Ta10Nb2Ru3 [Cm] was studied in MACE-MPA-0 (machine-learned potential), where its atomic volume equals 17.2 Å^3/atom.
Ti5VGa6 [Immm] was studied in r²SCAN, where its atomic volume equals 15.1 Å^3/atom.
Ca2ZnCu11Ge4 [I4/mmm] was studied in HSE06, where its atomic volume equals 15.3 Å^3/atom.
NiSi2 [Fm-3m] was studied in r²SCAN, where its atomic volume equals 13.0 Å^3/atom. When NiSi2 (Fm-3m) is measured, the volume is 13.17 Å³/atom (diffraction).
PbO2 [Pnnm] was studied in LDA, where its atomic volume equals 13.2 Å^3/atom. Experiment gives PbO2 (P42/mnm) a volume of 13.87 Å³/atom (diffraction).
Within SevenNet-l3i5 (machine-learned potential), SrY2S3 [P-3m1] is found to have an atomic volume of 23.1 Å^3/atom.
Within PBEsol, PtRhNiAl3 [I4/mmm] is found to have an atomic volume of 13.1 Å^3/atom.
Pb4CdS3Te2 [C2/m] was studied in r²SCAN, where its atomic volume equals 28.2 Å^3/atom.
Within HSE06, Cu2HgSiSe2Te2 [Fmm2] is found to have an atomic volume of 25.5 Å^3/atom.
Sr2Ag4TeS3 [Amm2] was studied in BEEF-vdW, where its atomic volume equals 24.2 Å^3/atom.
Within PBE0+SOC, BeZn2Te3 [P3m1] is found to have an atomic volume of 26.7 Å^3/atom.
WPd2Pt [Fmmm] was studied in r²SCAN, where its atomic volume equals 15.0 Å^3/atom.
Within PET-MAD-S 1.6 (machine-learned potential), Au3InSb2 [I4/mmm] is found to have an atomic volume of 23.3 Å^3/atom.
Within PBEsol, Ti4FeRu3Al8 [P-43m] is found to have an atomic volume of 14.0 Å^3/atom.
Within HSE06, La2Ni2O5 [C2/c] is found to have an atomic volume of 12.7 Å^3/atom.
Tl3Al2GaSe4Te2 [Cm] was studied in PET-OMAD-S+D3(BJ) (machine-learned potential), where its atomic volume equals 27.6 Å^3/atom.
Within SG4, Ta2MoZnGa [Pmc21] is found to have an atomic volume of 15.6 Å^3/atom.
Within r²SCAN, Ga3SiSn4Bi4 [Cm] is found to have an atomic volume of 26.9 Å^3/atom.
Within PBEsol, Ti4Nb2Ni9 [Cm] is found to have an atomic volume of 12.6 Å^3/atom.
Pb3Se2Br2 [P-1] was studied in PET-MAD-S 1.6 (machine-learned potential), where its atomic volume equals 35.6 Å^3/atom.
Nb12Al5SiC6 [P-62m] was studied in MS0, where its atomic volume equals 14.3 Å^3/atom.
Within LDA, Zr6MnSn2 [P-62m] is found to have an atomic volume of 20.3 Å^3/atom.
SnGe3S4Se4 [P222] was studied in PET-MAD-S 1.6+D3(BJ) (machine-learned potential) (remark: doubtful: it relaxed to a cell whose proportions differ from the given one's by over 8%), where its atomic volume equals 29.0 Å^3/atom.
Within HSE06+D3, CdClI [P21/m] is found to have an atomic volume of 32.7 Å^3/atom.